Calculated properties

Ge$_3$N$_8$Si$_3$ (#146), -1.5% uniaxial strain parallel to [0001]; GW (G0W0 from r2SCAN); calculated smallest direct gap: 5.263 eV
Cu$_4$SSc$_4$Se$_7$ (#44); WC; calculated smallest direct gap: 1.424 eV
C$_8$H$_6$O$_2$ (#14); SCC-DFTB+LJ (tight binding); calculated smallest direct gap: 3.479 eV
Zn2SnSiP4 (I-4); r2SCAN; calculated smallest direct gap: 1.769 eV
O$_6$Sc$_2$Sr$_3$ (#139), +2.25% shear, axes [100] and [001]; EV93; calculated smallest direct gap: 3.090 eV
CdMg$_2$O$_4$Zn (#156), biaxially strained by -1.2% in the (0001) plane; evGW@r2SCAN; calculated smallest direct gap: 2.888 eV
Ba$_2$O$_6$SnTi (#123), +5.4% shear, axes [001] and [110]; PBEsol0; calculated smallest direct gap: 5.106 eV
CaNb$_2$S$_6$ (#12), -2% uniaxial strain parallel to [100]; HSE06; calculated smallest direct gap: 1.861 eV; energy relative to the unstrained cell: 1.631 meV/atom; uniaxial stress, positive in tension: -0.956 GPa
SrIn2O4 (R-3m); M08-HX; calculated smallest direct gap: 4.915 eV; vs experiment: SrIn2O4 (tunnel structure, Pnma): band gap 3.6 eV
Na$_2$O$_2$Sr (#164); LDA; calculated smallest direct gap: 2.928 eV
NaMg2AlSeS3 (Cm), -2% biaxial strain in the (010) plane; CAM-B3LYP; calculated smallest direct gap: 7.081 eV
Al$_2$NP (#31); WC; calculated smallest direct gap: 0.155 eV
Tl2Cu2ZrSe4 (C2/m), +0.5% biaxial strain in the (001) plane; HSE06; calculated smallest direct gap: 0.974 eV
Cu2CdIn2Se5 (Cm), +1.6% biaxial strain in the (001) plane, other dimensions held; HSE06; calculated smallest direct gap: 0.573 eV; energy relative to the unstrained cell: 4.837 meV/atom; mean in-plane stress, positive in tension: 1.823 GPa
LaN$_2$O$_2$SiY (#156), constrained to the LaYCN$_2$O$_2$ lattice; r2SCAN; calculated smallest direct gap: 1.353 eV
O$_3$ScY (#62), -1% uniaxial strain parallel to [001]; GW (G0W0 from r2SCAN); calculated smallest direct gap: 6.937 eV; median energy of the optical transitions: 10.91 eV
CaF2 (Fm-3m), +0.5% uniaxial strain along [111]; HSE06; calculated smallest direct gap: 9.599 eV; hole mass (harmonic mean over directions): 1.952 m_e; energy relative to the unstrained cell: 0.092 meV/atom; uniaxial stress, positive in tension: 0.425 GPa; vs experiment: unstrained CaF2 (Fm-3m): smallest direct gap 12.1 eV (far-UV reflectance)
Mo3S2Se4 (P3m1); HSE06+D3(BJ); calculated smallest direct gap: 1.080 eV
Al3AuO6 (P-1), at 6 GPa; HSE06; calculated smallest direct gap: 3.652 eV
AlIS (#11); DD-RSH-CAM; calculated smallest direct gap: 3.140 eV
InS (#58); HSE06; calculated smallest direct gap: 2.676 eV; hole mass (harmonic mean over directions): 0.684 m_e; vs experiment: smallest direct gap 2.58 eV (orthorhombic, single crystal, 10 K, optical absorption)
Br$_2$Sn (#62), +3% uniaxial strain parallel to [001]; HSE06; calculated smallest direct gap: 3.114 eV; vs experiment: unstrained Br2Sn (Pnma): band gap 3.4 eV (powder, 300 K, diffuse reflectance)
CaS$_3$Sn (#63); r2SCAN+SOC; calculated smallest direct gap: 0.927 eV; vs experiment: CaS3Sn (orthorhombic, Pnma): band gap 1.72 eV (film)
In2Ga3Al2P7 (R3m); r2SCAN; calculated smallest direct gap: 1.509 eV
Ag$_2$F$_5$In (#63), biaxially strained by +1% in the (010) plane; evGW0@r2SCAN; calculated smallest direct gap: 4.485 eV
Ga$_3$InP$_4$ (#156), biaxially strained by -2% in the (10$\bar{1}$0) plane; rev-vdW-DF2; calculated smallest direct gap: 0.622 eV
HKP (#1), uniaxial [100] strain of +3%, laterally clamped; CAM-B3LYP; calculated smallest direct gap: 5.634 eV
CdSSeSn (#186); r2SCAN+SOC; calculated smallest direct gap: 0.521 eV
TeZn (#181); GW (G0W0 from r2SCAN); calculated smallest direct gap: 1.407 eV; vs experiment: TeZn (zincblende, F-43m): band gap 2.28 eV (300 K)
Cl$_6$CsNb (#166); PBE0; calculated smallest direct gap: 4.164 eV
C$_7$H$_5$Br$_2$NO$_2$ (#2), +1.5% uniaxial strain parallel to [001]; HSE06+D3(BJ); calculated smallest direct gap: 3.852 eV; hole mass (harmonic mean over directions): 3.079 m_e
Cd2HgS3 (P3m1); r2SCAN+D4; calculated smallest direct gap: 0.766 eV